compound; space group; case; functional; remark; result; measured
Na3AuO; Pm-3m; +2% biaxial strain in the (001) plane; HSE06; -; theoretical smallest direct gap 1.762 eV; -
MgZr6Al; P4/mmm; -; PBEsol; -; atomic volume 20.9 Å3/atom; -
zinc metatitanate; Pnma; -; LDA; -; theoretical energy band gap 2.18 eV; ZnTiO3 (R-3): band gap 3.1 eV
V2MoCr; F-43m; +3% biaxial strain in the (001) plane; PET-OMat-S (machine-learned potential); without LO-TO splitting; ω_max(Γ) 289 1/cm; -
magnetite (Fe3O4); Fd-3m; +1.5% uniaxial strain along [001]; PBEsol; doubtful; atomic volume 9.3 Å3/atom; unstrained Fe3O4 (Fd-3m): volume 10.57 Å³/atom (293 K, diffraction)
Ba2Sn3PbO6; P1; -; PBEsol; -; enthalpy of formation -1.82 eV/atom; -
titanium disulfide; P4_2/mnm; at 4 GPa; HISS; -; atomic volume 18.6 Å3/atom; TiS2 (C2/m) at ambient pressure: volume 39.12 Å³/atom (diffraction)
Zr2NbCo2; Immm; +2.4% biaxial strain in the (001) plane; r2SCAN; -; wavenumber of the lowest-lying optical phonon at the Brillouin zone centre (negative if imaginary) 127.8 1/cm; -
Ta4RhAu3; I4/mmm; -; HSE06; without LO-TO splitting; ω_max(Γ) 198 1/cm; -
MgWPd6; P4/mmm; -; PET-OMAD-S (machine-learned potential); -; bulk modulus B0 180 GPa; -
zinc-blende MnN; F-43m; -; r2SCAN; -; theoretical energy band gap 0.29 eV; -
InAl3PSb3; R3m; -3% uniaxial strain along [11-20]; HSE06; -; "c-axis lattice parameter 42.40 Å; density 4.403 g/cm^3; average nearest-neighbor distance 2.559 Å; shortest P–neighbor distance in the first coordination shell 2.363 Å; longest P bond length in the first coordination shell 2.613 Å; average lateral strain 0.733 %"; -
MgVRh2; P4/mmm; -; PET-OMat-S (machine-learned potential); -; enthalpy of formation -0.46 eV/atom; -
HfPdIn2; P4/mmm; -; rev-vdW-DF2; -; wavenumber of the lowest-lying optical phonon at the Brillouin zone centre (negative if imaginary) 72.77 1/cm; -
tetrapalladium sulfide; P-42_1c; -; HSE12; -; theoretical energy band gap 0.00 eV; -
CuSb2; Pnnm; -; PBEsol; -; wavenumber of the lowest-lying optical phonon at the Brillouin zone centre (negative if imaginary) 58.70 1/cm; -
Ca2AgSn; Fm-3m; -; PBEsol; -; bulk modulus B0 45 GPa; -
Fe2Ni3; I4/mmm; -; PBEsol; -; enthalpy of formation -0.05 eV/atom; -
LaPt2Ge2; I4/mmm; on the lattice of LaFe2Ge2; r2SCAN; without LO-TO splitting; ω_max(Γ) 298 1/cm; -
tin monoxide; Pca2_1; -; r2SCAN+rVV10; -; enthalpy of formation -1.41 eV/atom; SnO (P4/nmm): formation enthalpy -68.4 kcal/mol (single crystal, 298 K)
β-NaFeO2-type zinc germanium nitride; -; -1% uniaxial strain along [100]; PBEsol; -; "wavenumber of the lowest-lying optical phonon at the Brillouin zone centre (negative if imaginary) 126.7 1/cm; relative permittivity εr (electronic contribution, averaged over directions) 6.042; directionally averaged long-wavelength refractive index 2.458"; ZnGeN2 (Pna21): refractive index 2.46 (film, at 632.8 nm, along c, ellipsometry)
Te3SeO8; C2; at 4 GPa; HSE06; -; wavenumber of the lowest-lying optical phonon at the Brillouin zone centre (negative if imaginary) 60.52 1/cm; -
SiGe; P-6m2; -; r2SCAN; -; atomic volume 21.3 Å3/atom; -
Mo2Ru4AgAl; R-3m; on the lattice of Mo2Ru4CuAl; HSE06; -; theoretical energy band gap 0.00 eV; -